Computed values

When Ta<sub>6</sub>MnAl<sub>6</sub> in R-3m is calculated with DFT-r2SCAN, the largest atomic moment is 3.00 μB, the magnetisation is 0.00 T, the size of the spin polarisation at Fermi level is 0.00 % and the lead of parallel spins over the best other order is -89 meV per magnetic atom.
We ran r2SCAN+rVV10 on Pd(BF<sub>4</sub>)F in P4/n and found that its largest atomic moment is 1.34 μB, its magnetisation is 0.00 T and its lead of parallel spins over the best other order is -155 meV per magnetic atom.
When BaLa<sub>17</sub>Sc<sub>6</sub>O<sub>36</sub> in P1 is calculated with DFT-r2SCAN (remark: the magnetic order is undecided), the largest atomic moment is 0.11 μB, the magnetisation is 0.01 T and the size of the spin polarisation at Fermi level is 58 %.
We ran DFT-r2SCAN on Mn<sub>6</sub>Ni<sub>16</sub>As<sub>7</sub> in Fm-3m (remark: the magnetic order is undecided) and found that its largest atomic moment is 3.93 μB, its magnetisation is 0.84 T, its size of the spin polarisation at Fermi level is 39 % and its lead of parallel spins over the best other order is 3 meV per magnetic atom.
When Mg<sub>4</sub>VO<sub>5</sub> in C2/m is calculated with r2SCAN+U+rVV10, the largest atomic moment is 2.19 μB, the magnetisation is 0.00 T and the lead of parallel spins over the best other order is -148 meV per magnetic atom.
We ran DFT-r2SCAN on Mn<sub>2</sub>FeZnN in P4/mmm and found that its largest atomic moment is 3.04 μB, its magnetisation is 0.00 T, its size of the spin polarisation at Fermi level is 0.00 % and its lead of parallel spins over the best other order is -15 meV per magnetic atom.
We ran DFT-r2SCAN on CaFe3O5 in Cmcm and found that its largest atomic moment is 3.61 μB, its magnetisation is 0.00 T and its lead of parallel spins over the best other order is -114 meV per magnetic atom. As measured, it has an ordered moment of 3.792 μB (for Fe, 5 K, neutron powder diffraction).
We ran DFT-HSE06 on Ba<sub>3</sub>Fe<sub>3</sub>Ge<sub>2</sub>NbO<sub>14</sub> in P321 (remark: the magnetic order is undecided) and found that its largest atomic moment is 3.84 μB, its magnetisation is 0.17 T and its lead of parallel spins over the best other order is -17 meV per magnetic atom.
When CaIrCu in Imma is calculated with DFT-r2SCAN, the largest atomic moment is 0.31 μB, the magnetisation is 0.07 T, the size of the spin polarisation at Fermi level is 13 % and the lead of parallel spins over the best other order is 6 meV per magnetic atom.
We ran DFT-r2SCAN on Ca<sub>16</sub>CoSi<sub>7</sub>O<sub>32</sub> in P1 (remark: the magnetic order is undecided) and found that its largest atomic moment is 2.89 μB, its magnetisation is 0.08 T and its lead of parallel spins over the best other order is 0.0 meV per magnetic atom.
When U3Fe4Ge4 in Immm is calculated with DFT-r2SCAN, the largest atomic moment is 2.69 μB, the magnetisation is 0.14 T and the size of the spin polarisation at Fermi level is 57 %.
We ran DFT-r2SCAN on Ti<sub>7</sub>ReCo<sub>16</sub>Ge<sub>8</sub> in Fm-3m and found that its largest atomic moment is 1.30 μB, its magnetisation is 0.56 T, its size of the spin polarisation at Fermi level is 100 % and its lead of parallel spins over the best other order is 65 meV per magnetic atom.
We ran DFT-r2SCAN on Ba<sub>8</sub>La<sub>15</sub>TiO<sub>32</sub> in C2/m (remark: the magnetic order is undecided) and found that its largest atomic moment is 0.66 μB, its magnetisation is 0.01 T and its lead of parallel spins over the best other order is 0.0 meV per magnetic atom.
When SrW<sub>2</sub>O<sub>6</sub> in Pnma is calculated with DFT-HSE06, the largest atomic moment is 0.23 μB and the magnetisation is 0.10 T.
We ran DFT-r2SCAN on Cs<sub>8</sub>Cd<sub>8</sub>In<sub>7</sub>TiF<sub>48</sub> in P-1 (remark: the magnetic order is undecided) and found that its largest atomic moment is 0.70 μB, its magnetisation is 0.01 T and its lead of parallel spins over the best other order is 0.0 meV per magnetic atom.
When La<sub>36</sub>NbW<sub>5</sub>O<sub>72</sub> in P-1 is calculated with DFT-r2SCAN (remark: the magnetic order is undecided), the largest atomic moment is 0.03 μB, the magnetisation is 0.01 T and the size of the spin polarisation at Fermi level is 52 %.
We ran DFT-r2SCAN on Sc<sub>6</sub>Ni<sub>16</sub>Si<sub>7</sub> in Fm-3m (remark: the magnetic order is undecided) and found that its largest atomic moment is 0.04 μB, its magnetisation is 0.03 T, its size of the spin polarisation at Fermi level is 3 % and its lead of parallel spins over the best other order is 3 meV per magnetic atom.
We ran DFT-HSE06 on LiNiNbO<sub>4</sub> in P4<sub>3</sub>22 and found that its largest atomic moment is 1.69 μB, its magnetisation is 0.00 T and its lead of parallel spins over the best other order is -2 meV per magnetic atom.
We ran DFT-r2SCAN on Ta<sub>3</sub>V<sub>7</sub>Si<sub>6</sub> in P-62m and found that its largest atomic moment is 1.13 μB, its magnetisation is 0.17 T, its size of the spin polarisation at Fermi level is 13 % and its lead of parallel spins over the best other order is 11 meV per magnetic atom.
We ran r2SCAN+rVV10 on LiV6Se8 in P1 (remark: the magnetic order is undecided) and found that its largest atomic moment is 1.68 μB, its magnetisation is 0.12 T and its size of the spin polarisation at Fermi level is 8 %.
We ran DFT-r2SCAN on gadolinium fluoride sulfate (Gd(SO<sub>4</sub>)F) in P2<sub>1</sub>/c (remark: the magnetic order is undecided) and found that its largest atomic moment is 6.88 μB, its magnetisation is 0.00 T and its lead of parallel spins over the best other order is 0.0 meV per magnetic atom.
When LuMnO3 in Pnma is calculated with r2SCAN+U, the largest atomic moment is 3.34 μB, the magnetisation is 0.85 T and the lead of parallel spins over the best other order is 4 meV per magnetic atom. Measurements on LuMnO3 (Pnma) find an ordered moment of 3.37 μB (for Mn, 8 K, neutron powder diffraction).
We ran r2SCAN+U on Mg<sub>3</sub>Ni<sub>3</sub>MnO<sub>8</sub> in C2/m and found that its largest atomic moment is 2.65 μB, its magnetisation is 0.08 T and its lead of parallel spins over the best other order is -64 meV per magnetic atom.
We ran DFT-r2SCAN on Ti<sub>7</sub>Nb<sub>8</sub>FeC<sub>16</sub> in P-1 and found that its largest atomic moment is 3.26 μB, its magnetisation is 0.00 T, its size of the spin polarisation at Fermi level is 0.00 % and its lead of parallel spins over the best other order is -47 meV per magnetic atom.